Formula & Space group & Method & Volume [A^3/atom] & experimental value \\
\hline
CuO & P42/mmc & GGA-PBEsol & 10.7 & CuO (C2/c): volume = 10.13 Å³/atom (diffraction) \\